Within DFT (r2SCAN), Zn substituting for Ag in chalcopyrite AgInS2 in I-42d (1 in 8) is found to have a lattice constant a of 5.848 Å, a lattice constant c of 11.47 Å, a mean distance from the doped site to its 4 nearest neighbours of 2.387 Å and a change in volume per atom of -0.236 %.

Neutral V_Te (next to 3 Cd and 1 Hg) in trigonal Cd₂HgSeTe₂ in P3m1, No. 156 (cell size N_atoms = 24) was studied in HSE06+D3(BJ), where its calculated widest gap near the Fermi level equals 1.069 eV and its calculated gap between filled and empty levels equals 1.069 eV.

Within DFT (PBE), Sn_Ti in cubic STO in Pm3̄m, No. 221 (1-in-8 replacement) is found to have a substitution energy of 5.7 eV.

Ga_Sn in rhombohedral SnSbPS₆ in R3, No. 146 (1-in-4 replacement) was studied in DFT (LDA), where its calculated widest gap near the Fermi level equals 0.525 eV and its calculated gap between filled and empty levels equals 0.000 eV.

A nanosheet of monoclinic FeNi₂Br₆ in C2/m, No. 12 (layer number N = 1) was studied in rev-vdW-DF2, where its largest spin moment on one atom equals 3.493 μB.

The (0001) face of rhombohedral scandia (Sc₂O₃) in R3̄c, No. 167 (9.6 Å thin film) was studied in DFT (PBE), where its electron affinity equals 3.8 eV.

AlGa3As4 in Pm-3m was studied in DFT (PBEsol), where its density equals 6.010 g/cm³, its mean distance to the nearest neighbour equals 2.645 Å, its lattice constant a equals 5.290 Å, its mean distance from Al to its 6 nearest neighbours equals 2.645 Å and its mean distance from Ga to its 6 nearest neighbours equals 2.645 Å.

monoclinic FeCo₂Ni₂ in C2/m, No. 12 was studied in MACE-MPA-0 (machine-learned potential), where its bulk modulus equals 187 GPa.

C substituting for N (site 4 of 4) in Mg2GeSiN4 in Pc (1 in 16) was studied in DFT (PBEsol), where its calculated widest gap near the Fermi level equals 2.338 eV and its calculated gap between filled and empty levels equals 0.648 eV.

The (11-20) surface of SrAlSnH in P3m1 (8.9 Å film) was studied in DFT (LDA), where its ionization potential equals 4.1 eV.

trigonal W₂SSe₃ in P3m1, No. 156 was studied in r2SCAN+rVV10, where its calculated widest gap near the Fermi level equals 1.023 eV and its calculated gap between filled and empty levels equals 1.023 eV.

Within DFT (LDA), the orthorhombic ScCoSi (010) surface in Pnma, No. 62 (5.9 Å thin film) is found to have a work function of 4.4 eV.

Experiment gives MoSi2 (I4/mmm) a work function of 4.73 eV. Within DFT (PBEsol), the C11b molybdenum disilicide (001) surface (7.8 Å thin film) is found to have a work function of 4.5 eV.

Within DFT (PBE), the rocksalt indium monotelluride (001) surface (12.3 Å thin film) is found to have a density of states within about 0.2 eV of the Fermi level of 0.404 states/eV per atom.

rhombohedral InAlO₃ in R3c, No. 161 was studied in DFT (LDA), where its elastic constant C13 equals 101.8 GPa, its elastic constant C33 equals 263.8 GPa and its elastic constant C44 equals 101.0 GPa.

Within PBE+D3, CuAl4 in C2/m is found to have a density of states within about 0.2 eV of the Fermi level of 0.343 states/eV per atom.

monoclinic HfTiSe₂Te₂ in Pm, No. 6 was studied in r2SCAN+D3(BJ), where its formation energy equals -1.2 eV per atom.

As measured, HfN (Fm-3m) has a Debye temperature of 421 K (B1, calorimetric, computed per mole of metal atoms, not per mole of all atoms, low-temperature specific heat). B1 hafnium nitride was studied in SevenNet-l3i5 (machine-learned potential), where its longitudinal speed of sound in a polycrystal equals 5.517 km/s, its transverse speed of sound in a polycrystal equals 2.935 km/s and its elastic Debye temperature equals 430.4 K.

Within PET-OMat-S (machine-learned potential), the chalcopyrite copper gallium diselenide (110) surface (12.0 Å thin film) is found to have a surface energy of 0.3 J/m².

Measurements on HgSe (F-43m) find a band gap of 0.0 eV (zero-gap material). Within TPSS, tiemannite (mercury selenide) is found to have a calculated band gap of 0.0 eV.

Within PET-OMAD-S (machine-learned potential), hexagonal ZrWC₂ in P6̄m2, No. 187 is found to have a volume of 12 Å³ per atom.

Within DFT (LDA), monoclinic Ta₂PdS₆ in C2/m, No. 12 (remark: doubtful: it includes the strain energy of another functional's geometry) is found to have a formation energy of -1.1 eV per atom.

Measurements on CsO (Immm) find a volume of 26.11 Å³/atom (diffraction). orthorhombic cesium peroxide (CsO) in Immm, No. 71 was studied in RPBE, where its volume equals 30 Å³ per atom.

Within DFT (PBE), the B1 magnesium telluride (001) surface (17.9 Å thin film) is found to have a surface energy of 0.2 J/m².